Calculated properties

Formula; Space group; System; Method; Result; experiment
Cd5Se3Te2; R3m; -; HSEsol+SOC; theoretical minimum direct band gap 0.564 eV; CdSe0.6Te0.4 (hexagonal, P63mc): band gap = 1.55 eV (film, optical absorption)
strontium cadmium bismuth fluoride SrCdBiF; No. 129; +2% strain along the [110] axis, no transverse cell relaxation; DFT-r2SCAN; theoretical minimum direct band gap 0.777 eV; -
InSbGeTe4; No. 160; (0001) in-plane biaxial strain of +1%; r2SCAN+rVV10; theoretical minimum direct band gap 0.733 eV; -
gallium aluminum phosphide GaAl2P3; No. 44; +2% strain along the [100] axis, no transverse cell relaxation; HLE17; theoretical minimum direct band gap 2.874 eV; -
CuInSSe; No. 24; -2.25% strain along the [001] axis, no transverse cell relaxation; DFT-HSE06; "theoretical minimum direct band gap 1.087 eV; strain-induced change in total energy 3.144 meV per atom; σ (uniaxial, tension positive) -1.954 GPa"; unstrained CuInSSe (alloy, I-42d): band gap = 1.2 eV
GaAl2P2As; No. 156; P = 0.5 GPa; GW (G₀W₀@HSE06); theoretical minimum direct band gap 2.938 eV; -
scandium aluminum nitride Sc5AlN6; No. 47; -; SCAN; theoretical minimum direct band gap 0.567 eV; -
AgSbSe2 (silver antimony selenide); No. 62; at the lattice parameters of AgSbS2; DFT-HSE06; theoretical minimum direct band gap 1.688 eV; -